First-principles data

Formula  Symmetry  Case  Theory  Result  measured
ordered Hg$_{0.5}$Zn$_{0.5}$Se  P3m1, #156  -  Stillinger-Weber (force field)  shear modulus (Hill average) 22.49 GPa; Young's modulus (Hill average) 59.85 GPa; elastic constant C11 100.4 GPa; elastic constant C12 47.18 GPa; elastic constant C13 38.57 GPa; elastic constant C33 84.39 GPa  -
fcc Ca  Fm$\bar{3}$m, #225  -  PBEsol  shear modulus (Hill average) 8.32 GPa; Young's modulus (Hill average) 21.64 GPa; elastic constant C11 22.99 GPa; elastic constant C12 15.54 GPa; elastic constant C44 14.13 GPa; Poisson's ratio (Hill average) 0.300  shear modulus 7.85 GPa (0 K), Young's modulus 21 GPa (fcc), C11 28 GPa, C12 16 GPa (single crystal), C44 16 GPa, Poisson's ratio 0.305 (fcc (A1), 348 K)
ordered Ga$_{0.5}$Al$_{0.5}$P  P$\bar{4}$m2, #115  -  PET-OMAD-S (machine-learned potential)  shear modulus (Hill average) 43.54 GPa; Young's modulus (Hill average) 110.7 GPa; elastic constant C11 147.5 GPa; elastic constant C12 32.88 GPa; elastic constant C13 60.84 GPa; elastic constant C33 119.9 GPa  -
ordered Al$_{0.5}$In$_{0.5}$P  P$\bar{4}$m2, #115  -  PET-OMAD-S (machine-learned potential)  shear modulus (Hill average) 34.01 GPa; Young's modulus (Hill average) 88.40 GPa; highest zone-centre vibration of the computed cell 408.5 cm⁻¹; energy of mixing from InP and AlP in the F-43m structure 11.95 meV/atom; Poisson's ratio (Hill average) 0.299; longitudinal speed of sound in a polycrystal 5.655 km/s  -
ZnTe  F$\bar{4}$3m, #216  (001) plane strained biaxially by +1.6%  PBEsol  shear modulus (Hill average) 23.89 GPa; Young's modulus (Hill average) 61.61 GPa; energy relative to the unstrained cell 2.220 meV/atom; Poisson's ratio (Hill average) 0.289; longitudinal speed of sound in a polycrystal 3.769 km/s  unstrained ZnTe (F-43m): shear modulus 23 GPa (polycrystal, 298 K), Young's modulus 61.1 GPa, Poisson's ratio 0.31, longitudinal speed of sound 3.8 km/s (298 K)
rock-salt SrS  -  -  PBEsol  shear modulus (Hill average) 34.59 GPa; Young's modulus (Hill average) 85.28 GPa; elastic constant C11 122.9 GPa; elastic constant C12 18.36 GPa; elastic constant C44 26.09 GPa  -
ScTiN2  P4/mmm  -  PET-OMAD-S (machine-learned potential)  shear modulus (Hill average) 175.9 GPa; Young's modulus (Hill average) 421.3 GPa; highest zone-centre vibration of the computed cell 615.0 cm⁻¹; energy of mixing from TiN and ScN in the Fm-3m structure 21.90 meV/atom; Poisson's ratio (Hill average) 0.197; longitudinal speed of sound in a polycrystal 9.700 km/s  -
zinc-blende InAs  -  -  PBEsol  shear modulus (Hill average) 25.85 GPa; Young's modulus (Hill average) 67.20 GPa; elastic constant C11 78.52 GPa; elastic constant C12 44.53 GPa; elastic constant C44 34.25 GPa; Poisson's ratio (Hill average) 0.299  shear modulus 29.5 GPa (isotropic average of measured elastic constants), Young's modulus 76 GPa (polycrystal), C11 83.29 GPa (zincblende, 298 K, n-type, ultrasound), C12 45.26 GPa (single crystal, 293 K), C44 39.6 GPa (single crystal, 300 K), Poisson's ratio 0.3
MgCdSe2  P-4m2  -  PET-MAD-S 1.6 (machine-learned potential)  shear modulus (Hill average) 17.09 GPa; Young's modulus (Hill average) 45.82 GPa; elastic constant C11 75.43 GPa; elastic constant C12 27.50 GPa; elastic constant C13 41.49 GPa; elastic constant C33 59.30 GPa  -
AlBAs$_2$  P$\bar{4}$m2, #115  uniaxial strain ∥ [100]: +0.5%  PBEsol  shear modulus (Hill average) 61.72 GPa; Young's modulus (Hill average) 152.1 GPa; energy relative to the unstrained cell 0.220 meV/atom; uniaxial stress, positive in tension 0.811 GPa; Poisson's ratio (Hill average) 0.232  -
WMoC  I$\bar{4}$m2, #119  -  SevenNet-l3i5 (machine-learned potential)  shear modulus (Hill average) 77.08 GPa; Young's modulus (Hill average) 208.5 GPa; elastic constant C11 496.8 GPa; elastic constant C12 189.7 GPa; elastic constant C13 170.9 GPa; elastic constant C33 233.9 GPa  -
half-Heusler LiMgP  -  -  PET-OMAD-S (machine-learned potential)  shear modulus (Hill average) 40.96 GPa; Young's modulus (Hill average) 97.44 GPa; elastic constant C11 107.2 GPa; elastic constant C12 24.81 GPa; elastic constant C44 40.79 GPa; Poisson's ratio (Hill average) 0.189  -
body-centered cubic Nb  -  -  PET-OMAD-S (machine-learned potential)  shear modulus (Hill average) 22.19 GPa; Young's modulus (Hill average) 63.40 GPa; elastic constant C11 196.3 GPa; elastic constant C12 123.0 GPa; elastic constant C44 15.66 GPa; Poisson's ratio (Hill average) 0.428  shear modulus 37.5 GPa (bcc), Young's modulus 103 GPa, C11 247 GPa (single crystal, 300 K), C12 134.5 GPa (bcc, single crystal, 300 K, adiabatic), C44 29 GPa (bcc), Poisson's ratio 0.397 (bcc)
Li$_2$CuSb  F$\bar{4}$3m, #216  -  PBEsol  shear modulus (Hill average) 39.19 GPa; Young's modulus (Hill average) 96.29 GPa; elastic constant C11 82.82 GPa; elastic constant C12 47.24 GPa; elastic constant C44 66.00 GPa  -
hexagonal VB$_2$  -  -  PET-OMat-S (machine-learned potential)  shear modulus (Hill average) 232.6 GPa; Young's modulus (Hill average) 544.4 GPa; elastic constant C11 659.3 GPa; elastic constant C12 117.4 GPa; elastic constant C13 117.3 GPa; elastic constant C33 479.0 GPa  Young's modulus 510 GPa
Sr$_2$SeO  P4/mmm, #123  -  PBEsol  shear modulus (Hill average) 37.70 GPa; Young's modulus (Hill average) 92.48 GPa; highest zone-centre vibration of the computed cell 229.7 cm⁻¹; Poisson's ratio (Hill average) 0.227; longitudinal speed of sound in a polycrystal 4.810 km/s; transverse speed of sound in a polycrystal 2.860 km/s  -
MoTaW$_2$  P4/mmm, #123  -  PET-OMat-S (machine-learned potential)  shear modulus (Hill average) 97.30 GPa; Young's modulus (Hill average) 259.2 GPa; elastic constant C11 382.8 GPa; elastic constant C12 215.2 GPa; elastic constant C13 175.6 GPa; elastic constant C33 419.1 GPa  -
ordered Ge$_{0.25}$Si$_{0.75}$  P3m1, #156  (0001) plane strained biaxially by -3%  PBEsol  shear modulus (Hill average) 60.61 GPa; Young's modulus (Hill average) 152.8 GPa; elastic constant C11 202.9 GPa; elastic constant C12 68.05 GPa; elastic constant C13 47.69 GPa; elastic constant C33 223.8 GPa  -
MgO  Fm$\bar{3}$m, #225  -  PET-OMat-S+D3(BJ) (machine-learned potential)  shear modulus (Hill average) 127.6 GPa; Young's modulus (Hill average) 301.2 GPa; elastic constant C11 300.4 GPa; elastic constant C12 85.31 GPa; elastic constant C44 143.1 GPa; Poisson's ratio (Hill average) 0.180  shear modulus 129 GPa (isotropic-solid value), Young's modulus 310 GPa (ceramic, 298 K), C11 293 GPa (cubic, single crystal, 298 K), C12 92 GPa (single crystal), C44 148 GPa (single crystal, 298 K, adiabatic), Poisson's ratio 0.18 (298 K)
bromellite (BeO)  -  -  PBEsol  shear modulus (Hill average) 154.1 GPa; Young's modulus (Hill average) 374.6 GPa; elastic constant C11 437.7 GPa; elastic constant C12 127.3 GPa; elastic constant C13 91.28 GPa  shear modulus 161.8 GPa (bromellite, ultrasonic), Young's modulus 350 GPa (ceramic, 99.5% BeO), C11 460.6 GPa (bromellite, single crystal), C12 126.5 GPa (wurtzite, 298 K, ultrasonic), C13 82 GPa (from X-ray data)
ordered Si$_{0.5}$Sn$_{0.5}$  R$\bar{3}$m, #166  -  PET-OMAD-S (machine-learned potential)  shear modulus (Hill average) 17.49 GPa; Young's modulus (Hill average) 47.22 GPa; elastic constant C11 72.41 GPa; elastic constant C12 33.70 GPa; elastic constant C13 42.80 GPa; elastic constant C33 99.35 GPa  -
cubic Ca$_2$Si  -  -  PBEsol  shear modulus (Hill average) 25.41 GPa; Young's modulus (Hill average) 62.63 GPa; elastic constant C11 85.26 GPa; elastic constant C12 15.86 GPa; elastic constant C44 20.59 GPa  -
α-Ta$_2$C  P$\bar{3}$m1, #164  3 GPa  PET-OMAD-S (machine-learned potential)  shear modulus (Hill average) 114.0 GPa; Young's modulus (Hill average) 296.1 GPa; elastic constant C11 442.4 GPa; elastic constant C12 125.5 GPa; elastic constant C13 158.8 GPa; elastic constant C33 439.8 GPa  -
NaInSe2  R-3m  -3.6% biaxial strain in the (0001) plane  PBEsol  shear modulus (Hill average) 28.93 GPa; Young's modulus (Hill average) 73.44 GPa; elastic constant C11 111.5 GPa; elastic constant C12 39.20 GPa; elastic constant C13 27.78 GPa  -